CoCuAl3 (P3m1) (-1% biaxial strain in the (11-20) plane) was studied in CHGNet 0.3.0 (machine-learned potential), where its strain energy per atom equals 1.225 meV/atom and its half-trace of the in-plane stress tensor (compression negative) equals -1.411 GPa.

Within DFT-r2SCAN, zinc-blende ZnS (-0.8% uniaxial strain along [110]) is found to have a volume per atom of 19.3 Å^3/atom. As measured, unstrained ZnS (F-43m) has a volume of 19.09 Å³/atom (diffraction).

In3NAs2 (I-4m2) was studied in DFT-PBEsol, where its Hill-averaged shear modulus G_H equals 27.81 GPa, its aggregate Young's modulus Y (VRH) equals 73.91 GPa, its c11 equals 118.8 GPa, its c12 equals 43.84 GPa, its c13 equals 59.02 GPa and its c33 equals 88.74 GPa.

Within DFT-r2SCAN, CuIn5O8 (F-43m) (+0.5% uniaxial strain along [001]) is found to have a density of states within about 0.4 eV of the Fermi energy of 0.205 states/eV per atom, a strain energy per atom of 0.093 meV/atom and a uniaxial tensile stress (negative in compression) of 0.492 GPa.